Task: estimate the DFT-r2SCAN result for Al3N2P in P3m1, No. 156.
Answer: elastic constant C33 344.8 GPa, elastic constant C44 63.78 GPa, Drude plasma energy (along c) 1.387 eV, resistivity times mean free path, ρλ (mean over directions) 72.27 10⁻¹⁶ Ω m², resistivity times mean free path, ρλ (in the basal plane) 60.29 10⁻¹⁶ Ω m² and Poisson's ratio (Hill average) 0.273

Task: estimate the DFT-PBEsol result for B2NP in P-4m2, No. 115.
Answer: elastic constant C33 504.8 GPa, elastic constant C44 249.0 GPa, Poisson's ratio (Hill average) 0.146, Vickers hardness (empirical estimate) 32.42 GPa, longitudinal speed of sound in a polycrystal 12.70 km/s and transverse speed of sound in a polycrystal 8.176 km/s

As measured, HfB2 (P6/mmm) has a Poisson's ratio of 0.12 (298 K) and a Debye temperature of 499 K (calorimetric, low-temperature heat capacity).
Task: estimate the DFT-PBEsol result for AlB2-type HfB2 in P6/mmm.
Answer: elastic constant C33 475.4 GPa, elastic constant C44 276.3 GPa, Poisson's ratio (Hill average) 0.133, longitudinal speed of sound in a polycrystal 7.309 km/s, transverse speed of sound in a polycrystal 4.755 km/s and elastic Debye temperature 726.5 K

Q: What does DFT-PBEsol give for Hf2MoTiN4 in I4/mmm?
A: The elastic constant C33 is 669.9 GPa, the elastic constant C44 is 107.7 GPa, the Poisson's ratio (Hill average) is 0.281, the longitudinal speed of sound in a polycrystal is 6.796 km/s, the transverse speed of sound in a polycrystal is 3.751 km/s and the elastic Debye temperature is 567.3 K.

Task: estimate the DFT-PBEsol result for Au2CuAl in I-4m2.
Answer: elastic constant C33 219.1 GPa, elastic constant C44 44.91 GPa, Drude plasma energy (mean over directions) 6.491 eV, Drude plasma energy (in the basal plane) 6.973 eV, Drude plasma energy (along c) 5.398 eV and resistivity times mean free path, ρλ (mean over directions) 12.07 10⁻¹⁶ Ω m²

Q: What does DFT-r2SCAN give for W2TaC3 in P-6m2?
A: The elastic constant C33 is 912.8 GPa, the elastic constant C44 is 222.3 GPa, the Drude plasma energy (mean over directions) is 4.056 eV, the Drude plasma energy (in the basal plane) is 4.783 eV, the Drude plasma energy (along c) is 1.898 eV and the resistivity times mean free path, ρλ (mean over directions) is 14.23 10⁻¹⁶ Ω m².

Task: estimate the DFT-PBEsol result for GaBP2 in P-4m2, No. 115.
Answer: elastic constant C33 228.4 GPa, elastic constant C44 100.7 GPa, Poisson's ratio (Hill average) 0.211, Vickers hardness (empirical estimate) 12.68 GPa, longitudinal speed of sound in a polycrystal 7.739 km/s and transverse speed of sound in a polycrystal 4.686 km/s

Q: What does DFT-PBEsol give for ScAl2N3 in P3m1, No. 156 (+1% axial strain in the [0001] direction)?
A: The elastic constant C33 is 368.3 GPa, the elastic constant C44 is 25.16 GPa, the energy relative to the unstrained cell is 1.150 meV/atom, the uniaxial stress, positive in tension is 3.311 GPa, the Poisson's ratio (Hill average) is 0.346 and the longitudinal speed of sound in a polycrystal is 8.691 km/s.

Task: estimate the DFT-PBEsol result for HfZr2N3 in I4/mmm, No. 139.
Answer: elastic constant C33 600.3 GPa, elastic constant C44 123.7 GPa, Drude plasma energy (mean over directions) 8.021 eV, Drude plasma energy (in the basal plane) 8.595 eV, Drude plasma energy (along c) 6.727 eV and resistivity times mean free path, ρλ (mean over directions) 7.448 10⁻¹⁶ Ω m²

Task: estimate the DFT-PBEsol result for SrCuP in P63/mmc.
Answer: elastic constant C33 101.0 GPa, elastic constant C44 44.75 GPa, Poisson's ratio (Hill average) 0.224, longitudinal speed of sound in a polycrystal 5.285 km/s, transverse speed of sound in a polycrystal 3.153 km/s and elastic Debye temperature 381.8 K

When unstrained SnS2 (2H (also labelled 1T), trigonal berndtite, P-3m1) is measured, the C33 is 39 GPa (single crystal, 295 K, rho*v_L^2 from time-domain Brillouin scattering velocity).
Q: What does PBE+D3(BJ) give for berndtite (tin disulfide) in P-3m1, No. 164 (+0.75% biaxial strain parallel to (0001))?
A: The elastic constant C33 is 30.21 GPa, the elastic constant C44 is 12.16 GPa, the energy relative to the unstrained cell is 1.008 meV/atom, the mean in-plane stress, positive in tension is 1.044 GPa and the Poisson's ratio (Hill average) is 0.231.

Q: What does DFT-PBEsol give for scheelite strontium tungstate in I4_1/a, No. 88?
A: The elastic constant C33 is 104.5 GPa, the elastic constant C44 is 31.27 GPa, the Poisson's ratio (Hill average) is 0.306, the longitudinal speed of sound in a polycrystal is 4.223 km/s, the transverse speed of sound in a polycrystal is 2.233 km/s and the elastic Debye temperature is 304.9 K.

Q: What does DFT-PBEsol give for Ta2VN3 in P-6m2, No. 187?
A: The elastic constant C33 is 875.5 GPa, the elastic constant C44 is 248.1 GPa, the Poisson's ratio (Hill average) is 0.210, the longitudinal speed of sound in a polycrystal is 7.395 km/s, the transverse speed of sound in a polycrystal is 4.481 km/s and the elastic Debye temperature is 685.6 K.

Q: What does DFT-PBEsol give for delafossite CuGaO2 in R-3m (at 15 GPa)?
A: The elastic constant C33 is 644.3 GPa, the elastic constant C44 is 18.54 GPa and the Poisson's ratio (Hill average) is 0.381.

Task: estimate the DFT-r2SCAN result for Ti2VCN2 in I4/mmm.
Answer: elastic constant C33 547.8 GPa, elastic constant C44 182.6 GPa, Drude plasma energy (mean over directions) 5.749 eV, Drude plasma energy (in the basal plane) 6.789 eV, Drude plasma energy (along c) 2.642 eV and resistivity times mean free path, ρλ (mean over directions) 8.439 10⁻¹⁶ Ω m²

Q: What does DFT-PBEsol give for CaAl2Se4 in I-4?
A: The elastic constant C33 is 26.16 GPa, the elastic constant C44 is 16.75 GPa, the Poisson's ratio (Hill average) is 0.271, the longitudinal speed of sound in a polycrystal is 3.597 km/s, the transverse speed of sound in a polycrystal is 2.015 km/s and the elastic Debye temperature is 227.5 K.

Task: estimate the DFT-PBEsol result for TaNbMo in P3m1, No. 156.
Answer: elastic constant C33 259.4 GPa, elastic constant C44 78.95 GPa, Drude plasma energy (mean over directions) 7.598 eV, Drude plasma energy (in the basal plane) 7.564 eV, Drude plasma energy (along c) 7.665 eV and resistivity times mean free path, ρλ (mean over directions) 5.749 10⁻¹⁶ Ω m²

Q: What does DFT-PBEsol give for CSi7 in P-4m2, No. 115?
A: The elastic constant C33 is 183.2 GPa, the elastic constant C44 is 80.62 GPa, the Poisson's ratio (Hill average) is 0.246, the Vickers hardness (empirical estimate) is 9.948 GPa, the longitudinal speed of sound in a polycrystal is 8.834 km/s and the transverse speed of sound in a polycrystal is 5.124 km/s.

Task: estimate the DFT-PBEsol result for Cs2HgO2 in I4/mmm, No. 139.
Answer: elastic constant C33 59.00 GPa, elastic constant C44 7.82 GPa, Poisson's ratio (Hill average) 0.330, longitudinal speed of sound in a polycrystal 2.479 km/s, transverse speed of sound in a polycrystal 1.248 km/s and elastic Debye temperature 138.1 K

Task: estimate the DFT-PBEsol result for YAgSb2 in P4/nmm, No. 129.
Answer: elastic constant C33 88.38 GPa, elastic constant C44 38.97 GPa, Poisson's ratio (Hill average) 0.284, longitudinal speed of sound in a polycrystal 4.030 km/s, transverse speed of sound in a polycrystal 2.214 km/s and elastic Debye temperature 256.6 K

In the lab, unstrained ZnS (P63mc) shows a C33 of 140 GPa (single crystal, ultrasonic), a C44 of 28.6 GPa and a Poisson's ratio of 0.31 (single crystal). In the lab, unstrained ZnS (β, F-43m) shows a longitudinal speed of sound of 5.51 km/s.
Q: What does DFT-PBEsol give for wurtzite ZnS in P63mc (+0.8% uniaxial strain along [0001])?
A: The elastic constant C33 is 150.1 GPa, the elastic constant C44 is 28.29 GPa, the energy relative to the unstrained cell is 0.315 meV/atom, the uniaxial stress, positive in tension is 0.995 GPa, the Poisson's ratio (Hill average) is 0.309 and the longitudinal speed of sound in a polycrystal is 5.416 km/s.

Task: estimate the DFT-PBEsol result for W7Ta in P-4m2, No. 115.
Answer: elastic constant C33 588.1 GPa, elastic constant C44 91.08 GPa, Poisson's ratio (Hill average) 0.311, longitudinal speed of sound in a polycrystal 5.040 km/s, transverse speed of sound in a polycrystal 2.642 km/s and elastic Debye temperature 348.0 K

Q: What does DFT (LDA) give for ScB2C2 in P4/mbm, No. 127?
A: The elastic constant C33 is 267.1 GPa, the elastic constant C44 is 70.48 GPa, the Poisson's ratio (Hill average) is 0.246, the longitudinal speed of sound in a polycrystal is 10.36 km/s, the transverse speed of sound in a polycrystal is 6.008 km/s and the elastic Debye temperature is 968.1 K.

Task: estimate the DFT-r2SCAN result for TaZr2TiN4 in P4/mmm, No. 123.
Answer: elastic constant C33 588.4 GPa, elastic constant C44 133.6 GPa, Poisson's ratio (Hill average) 0.259, longitudinal speed of sound in a polycrystal 7.647 km/s, transverse speed of sound in a polycrystal 4.361 km/s and elastic Debye temperature 646.9 K

Q: What does DFT-PBEsol give for Zr2RuC in P6_3/mmc, No. 194?
A: The elastic constant C33 is 352.8 GPa, the elastic constant C44 is 60.86 GPa, the Poisson's ratio (Hill average) is 0.311, the longitudinal speed of sound in a polycrystal is 6.075 km/s, the transverse speed of sound in a polycrystal is 3.183 km/s and the elastic Debye temperature is 428.0 K.

Task: estimate the DFT-PBEsol result for InGaN2 in I-42d.
Answer: elastic constant C33 206.4 GPa, elastic constant C44 112.0 GPa, Poisson's ratio (Hill average) 0.295, Vickers hardness (empirical estimate) 11.39 GPa, longitudinal speed of sound in a polycrystal 6.249 km/s and transverse speed of sound in a polycrystal 3.369 km/s

Q: What does DFT-PBEsol give for Mg3ZnO4 in P4/mmm (-1.6% biaxial strain in the (001) plane)?
A: The elastic constant C33 is 263.5 GPa, the elastic constant C44 is 124.3 GPa, the energy relative to the unstrained cell is 5.297 meV/atom, the mean in-plane stress, positive in tension is -5.464 GPa, the Poisson's ratio (Hill average) is 0.234 and the longitudinal speed of sound in a polycrystal is 8.575 km/s.

Q: What does DFT-PBEsol give for YPd2Si2 in I4/mmm?
A: The elastic constant C33 is 235.4 GPa, the elastic constant C44 is 72.26 GPa, the Poisson's ratio (Hill average) is 0.322, the longitudinal speed of sound in a polycrystal is 5.582 km/s, the transverse speed of sound in a polycrystal is 2.857 km/s and the elastic Debye temperature is 373.3 K.

Q: What does DFT-PBEsol give for GeSi3 in P3m1, No. 156?
A: The elastic constant C33 is 201.2 GPa, the elastic constant C44 is 46.02 GPa, the Poisson's ratio (Hill average) is 0.225, the Vickers hardness (empirical estimate) is 8.904 GPa, the longitudinal speed of sound in a polycrystal is 7.245 km/s and the transverse speed of sound in a polycrystal is 4.318 km/s.

Experimentally, ZnGeAs2 (I-42d) has a transverse speed of sound of 2.73 km/s and a Debye temperature of 263 K (from elastic constants).
Task: estimate the DFT-PBEsol result for chalcopyrite zinc germanium arsenide in I-42d, No. 122.
Answer: elastic constant C33 104.5 GPa, elastic constant C44 52.10 GPa, Poisson's ratio (Hill average) 0.256, longitudinal speed of sound in a polycrystal 4.780 km/s, transverse speed of sound in a polycrystal 2.739 km/s and elastic Debye temperature 321.2 K

Q: What does DFT-PBEsol give for TiWMoAl5 in P4/mmm, No. 123?
A: The elastic constant C33 is 208.7 GPa, the elastic constant C44 is 91.98 GPa and the Poisson's ratio (Hill average) is 0.326.

Q: What does DFT-r2SCAN give for TiW3Al2C2 in P3m1, No. 156?
A: The elastic constant C33 is 345.1 GPa, the elastic constant C44 is 153.1 GPa, the Poisson's ratio (Hill average) is 0.253, the longitudinal speed of sound in a polycrystal is 5.812 km/s, the transverse speed of sound in a polycrystal is 3.341 km/s and the elastic Debye temperature is 467.1 K.